Computed values

1. Ta3VC4 (space group Pm-3m), uniaxial [001] strain of +0.8%: PET-OMat-S (machine-learned potential) E(ε) − E(0) 1.171 meV/atom, uniaxial tensile stress (negative in compression) 4.357 GPa
2. δ-VPO5, uniaxial [001] strain of +2%: PET-MAD-S 1.6 (machine-learned potential) E(ε) − E(0) 2.731 meV/atom, uniaxial tensile stress (negative in compression) 3.402 GPa
3. LiVRhTl (space group F-43m), with the lattice vectors of LiTaRhTl: vdW-DF-C09 reciprocal of the direction-averaged inverse hole effective mass 0.332 mₑ, Hill-averaged shear modulus GH 17.96 GPa, E_Hill 50.95 GPa, elastic stiffness constant C11 135.3 GPa, elastic stiffness constant C12 89.09 GPa
4. LaNd2SnO (space group P4/mmm), biaxially strained by -1% in the (001) plane: HSE (remark: doubtful) N(E) within ~0.2 eV of EF 0.661 states/eV per atom, E(ε) − E(0) 0.486 meV/atom
5. LaY2RhPd2Si3 (space group Amm2): MACE-MPA-0 (machine-learned potential) Hill-averaged shear modulus GH 40.44 GPa, E_Hill 106.6 GPa, ν_VRH 0.318, longitudinal sound velocity vl (polycrystalline) 4.725 km/s, polycrystalline transverse sound velocity 2.443 km/s, Debye temperature from elastic constants 302.4 K
6. SrSc2O4 (space group C2/m): r2SCAN+D3(BJ) (remark: doubtful) reciprocal of the direction-averaged inverse hole effective mass 3.094 mₑ
7. Nb4Ru3PtSi8 (space group I-42m), on the lattice of Nb4Ni3PtSi8: r²SCAN mean nearest-neighbour (NN) spacing 2.509 angstrom, average distance from the Ru site to its 8 nearest neighbors 2.479 angstrom
8. Ga2B2As3Sb (space group P3m1), biaxially strained by +2% in the (10-10) plane: GGA-PBEsol V/N 19 Å³ per atom
9. PbHfS3 (space group R-3c): PET-OMat-S (machine-learned potential) V/N 24 Å³ per atom [expt.: PbHfS3 (Pnma): volume = 23.40 Å³/atom (diffraction)]
10. Sr3C (space group Cmme), at 2 GPa: r2SCAN+D3(BJ)+SOC N(E) within ~0.2 eV of EF 0.976 states/eV per atom
11. TaTi (space group P4/nmm), biaxially strained by +3% in the (100) plane: WC N(E) within ~0.2 eV of EF 1.885 states/eV per atom, mean Fermi velocity ⟨vF⟩ 3.142 10⁵ m/s, E(ε) − E(0) 15.63 meV/atom, average in-plane stress (tensile positive) 4.309 GPa
12. CH6BF4N3 (space group R3m): r2SCAN+D3(BJ) lowest optical phonon frequency at Γ (imaginary shown as negative) 45.85 1/cm
13. Ti5MoFe6 (space group Immm): GGA-PBEsol maximum distance from Fe to its first-shell neighbors 2.537 angstrom
14. Ca2Ir4InGe3 (space group P-4m2), -2.4% uniaxial strain along [001]: r²SCAN avg. transverse strain εT 1.009 %
15. Ga2AlB2N5 (space group R3m): GGA-PBEsol computed lowest direct bandgap 3.263 eV
16. NiCo4Ga3 (space group P4/mmm): GGA-PBEsol computed band gap 0.0 eV